Calculated properties

Calculations on the Al1 Ga1 In1 P3 (010) surface (Cm) (3.9 Å thick layer) with PBEsol yield an electron affinity of 3.76 eV.

Calculations on Cd2 O6 Sn1 Ti1 (R3) with PBEsol yield a mean electron effective mass of 0.32 m_e.

With WC, we obtain for a neutral Ga vacancy in Cu2GaAlO4 (P-3m1) (32-atom cell, from the pure elements) (remark: doubtful: it includes the strain energy of another functional's geometry) a formation energy of 6.89 eV.

With PBE, we obtain for scotlandite (lead(II) sulfite) a mean electronic relative permittivity of 4.334 and a long-wavelength refractive index (mean over directions) of 2.082. When it is measured, the refractive index is 2.052 (at 589 nm, immersion liquids).